Simulation summary

compound, space group, case, functional, remark, result, expt.
Sb4N6S, Pnnm, -, hybrid DFT (HSE06), -, theoretical band gap 1.75 eV, -
calcium zirconium lead oxide CaZrPb2O6, P4mm, -, DFT (PBEsol), -, average electron effective mass 0.29 m_0, -
intermetallic RaFe2Bi2, I4/mmm, on the lattice of RaMn2Bi2, DFT (PBEsol), -, net magnetization 1.11 μB per atom, -
Ga8P7Sb, I-42m, -, PET-OMAD-S (machine-learned potential), -, mean atomic volume 21.0 Å^3/atom, -
Hf4C3O, R-3m, -, TM, -, DOS near EF (about ±0.2 eV) 0.275 states/eV per atom, -
In3As2Sb, Immm, -, PET-OMAD-S (machine-learned potential), -, lowest zone-center optical phonon frequency (negative if imaginary) 42.47 1/cm, -
intermetallic MnAu2, I4/mmm, -, DFT (PBEsol), -, incompressibility 155 GPa, -
zirconium bismuth phosphide Zr3Bi2P, Cmcm, -, DFT (PBEsol), -, incompressibility 110 GPa, -
Rh4Zn3As, I4/mmm, on the lattice of Rh4Zn3Sb, optB86b-vdW, -, DOS near EF (about ±0.2 eV) 0.298 states/eV per atom, -
MoP, P-6m2, +2% biaxial strain in the (11-20) plane, PET-MAD-S 1.6 (machine-learned potential), -, mean atomic volume 14.8 Å^3/atom, unstrained MoP (P-6m2): volume = 14.35 Å³/atom (diffraction)
Ta3Fe, Pm-3n, -, DFT (r2SCAN), -, theoretical band gap 0.00 eV, -
TaPd2Ni, I4/mmm, -, hybrid DFT (HSE06), -, mean atomic volume 14.1 Å^3/atom, -
magnesium scandium gallium oxide Mg2Sc3GaO8, R-3m, -, optPBE-vdW, doubtful: it includes the strain energy of another functional's geometry, E_form -3.22 eV/atom, -
Nb, Im-3m, +5.4% shear strain between [110] and [001], SCAN, -, DOS near EF (about ±0.2 eV) 1.467 states/eV per atom; Fermi velocity averaged over the Fermi surface 5.744 10⁵ m/s, -
calcium titanium aluminum oxide Ca3TiAl2O9, P-3m1, -, TPSS, -, DOS near EF (about ±0.4 eV) 0.448 states/eV per atom, -
Cs2FeBrF6, I4/mmm, +2.4% uniaxial strain along [110], LDA+U, -, net magnetization 0.50 μB per atom, -
intermetallic Sc4RhCo2Zn, R-3m, -, PET-OMat-S (machine-learned potential), -, Voigt–Reuss–Hill shear modulus 46.38 GPa; polycrystalline Young's modulus (Hill) 121.2 GPa; C11 164.5 GPa; C12 77.39 GPa; C13 71.75 GPa; C33 169.5 GPa, -
intermetallic Ba3Ag2Bi4, C2/m, -, DFT (PBEsol), -, E_form -0.61 eV/atom, -
Li6TaBiO8, Fmm2, -, PET-OMat-S+D3(BJ) (machine-learned potential), -, mean atomic volume 9.7 Å^3/atom, -
Sn5Pb2Si3, Imm2, +1% biaxial strain in the (001) plane, MACE-MPA-0 (machine-learned potential), doubtful: it relaxed to a cell whose proportions differ from the given one's by over 8%, elastic strain energy 0.414 meV per atom; average in-plane stress (σxx + σyy)/2 (tensile > 0) 0.206 GPa, -
intermetallic Mo5Pt3Ni2, Cm, at 10 GPa, r²SCAN+rVV10, -, DOS near EF (about ±0.2 eV) 0.782 states/eV per atom, -
ZrTiPd2Si2, P-4m2, -, DFT (PBEsol), -, incompressibility 155 GPa, -
MgGeP2, I-42d, -, DFT (r2SCAN), -, hole effective mass (harmonic mean over directions) 0.308 m_0; median energy of optical transitions 4.698 eV, -
intermetallic Co3Ru2Cu2, C2/m, -, MACE-MPA-0 (machine-learned potential), -, lowest zone-center optical phonon frequency (negative if imaginary) 92.27 1/cm, -